Within GGA-PBE, a (001)-cut slab of tantalum (Ta) (thickness ≈ 10 Å, Ti substituted for the outermost Ta) is found to have a mean NN distance of 2.812 Å, a vertical height h between the lowest and highest atoms of 7.986 Å and a dNN between a substituted site and the rest of the film of 2.786 Å. The (010) surface of Ag3SnP7 [P21/m] (11.0 Å film) was studied in LDA (remark: doubtful: it includes the strain energy of another functional's geometry), where its surface energy equals 1.13 J/m². Within PBE+D3(BJ), In2TeSe [R3m] is found to have a V/N of 32.1 Å^3/atom. Within HSE06@PBE, the Ba2CaB2O6(100) surface [C2/m] (12.6 Å slab) is found to have a calculated minimum direct band gap of 4.463 eV. An isolated sheet of boron nitride (BN) [P-6m2] (1-layer) was studied in rev-vdW-DF2, where its heat of formation equals -1.30 eV per atom. Within GGA-PBE, the wurtzite indium nitride(11-20) surface (5.3 Å slab) is found to have a calculated minimum direct band gap of 0.442 eV. In experiments on bulk InN (P63mc), the band gap is 0.7 eV (300 K, direct). Within PET-OMat-S+D3(BJ) (machine-learned potential), β-gallium(II) sulfide is found to have a V/N of 21.5 Å^3/atom. Experimentally, GaS (P63/mmc) has a volume of 21.57 Å³/atom (diffraction). Within GGA-PBEsol, the Ga2Al3As4Sb(11-20) surface [R3m] (4.1 Å slab) is found to have a calculated energy gap of 1.60 eV.